{"compound": "NbTi2Mo2S10", "space_group": "Cm, no. 8", "system": "neutral S vacancy defect (site 4 of 10), relative to the pure elements, supercell of 30 atoms", "method": "rVV10", "formation energy [eV]": 2.2}
{"compound": "ScAgF4", "space_group": "P21/c", "method": "HISS", "electron effective mass [m₀]": 0.64}
{"compound": "YPtP", "space_group": "P-6m2, no. 187", "system": "(11-20) surface plane, film thickness 8.2 Å", "method": "DFT-LDA", "DOS within ~0.2 eV of E_F [states/eV per atom]": 0.376}
{"compound": "Ta3Al2", "space_group": "P4/mbm, no. 127", "system": "(101) surface plane, film thickness 10.8 Å", "method": "r2SCAN meta-GGA", "calculated bandgap energy [eV]": 0.0}
{"compound": "YPdAuIn", "space_group": "F-43m", "system": "neutral Pd vacancy, 32-atom cell", "method": "DFT (PBEsol)", "DOS within ~0.4 eV of E_F [states/eV per atom]": 0.503}
{"compound": "rock-salt CdSe", "system": "Ag-on-Cd substitution, substituted fraction x = 1/16", "method": "HSE06 hybrid DFT", "remark": "doubtful: it includes the strain energy of another functional's geometry", "substitutional energy [eV]": 1.6}
{"compound": "Zr8NbMoGa6", "space_group": "I-42m, no. 121", "method": "MACE-MPA-0 (machine-learned potential)", "ΔE_f [eV/atom]": -0.5}
{"compound": "Mg5Au4Ge", "space_group": "P4/mmm", "system": "(101) surface, 9.5 Å film", "method": "DFT (PBEsol)", "workfunction [eV]": 3.8}
{"compound": "ZrS3", "space_group": "P21/m, no. 11", "system": "Fe-on-S substitution (site 1 of 3), 2.78% Fe doping", "method": "HSE06 hybrid DFT", "calculated widest DOS gap near the Fermi level E_F [eV]": 1.145, "calculated energy of the lowest unoccupied state relative to the highest occupied state [eV]": 1.145, "net spin magnetization integrated over the cell [μB]": 2, "max. atomic spin moment m_s [μB]": 2.865, "lab value": "undoped ZrS3 (P21/m): band gap = 1.91 eV"}
{"compound": "Ca6IrAg5", "space_group": "C2/m", "system": "Pt substituting for Ag (next to 8 Ca), 1 in 15", "method": "r2SCAN meta-GGA", "substitutional energy [eV]": -1.4}
{"compound": "MgRh2Bi4", "space_group": "R-3m, no. 166", "system": "(10-11) surface plane, film thickness 11.6 Å", "method": "DFT (PBEsol)", "remark": "doubtful", "DOS within ~0.2 eV of E_F [states/eV per atom]": 0.707}
{"compound": "MgHgSe2", "space_group": "I-42d, no. 122", "system": "(110) surface plane, film thickness 10.6 Å", "method": "DFT (PBEsol)", "specific surface energy [J m⁻²]": 0.3}
{"compound": "ZnGeO3", "space_group": "Pnma", "system": "(100) surface, 5.1 Å film", "method": "vdW-DF-C09", "calculated bandgap energy [eV]": 1.5}
{"compound": "Ge3As2P", "space_group": "C2/m", "method": "MACE-MPA-0+D3(BJ) (machine-learned potential)", "ΔE_f [eV/atom]": 0.0}
{"compound": "rosiaite-type MnSb2O6", "system": "(11-20) surface plane, film thickness 7.8 Å", "method": "DFT (PBEsol)", "net magnetic moment μ [μB per atom]": 0.5}
{"compound": "TiNb2Mo", "space_group": "F-43m, no. 216", "method": "DFT (PBEsol)", "remark": "without LO-TO splitting", "highest phonon wavenumber at q = 0 (without LO–TO splitting) [1/cm]": 241}